Experimentally, MgO3Zn2 (alloy, P63mc) has a band gap of 3.99 eV (film, optical transmission). With HSE, we obtain for MgO₃Zn₂ in P6₃mc, no. 186 a calculated smallest direct gap of 3.002 eV.
Experiment gives Mo2Se3Te (alloy, P63/mmc) an optical gap of 1.42 eV (1 layer, photoluminescence peak). Calculations on Mo2Se3Te in Imm2 (-3% biaxial strain in the (010) plane) with rev-vdW-DF2 yield a calculated smallest direct gap of 0.818 eV.
Calculations on Sr4GeBr4 in P-43m with HSE yield a calculated smallest direct gap of 0.596 eV.
With DFT-LDA, we obtain for Cs3TaO8 in I-42m (+3% biaxial strain in the (110) plane, other dimensions held) a calculated smallest direct gap of 3.438 eV.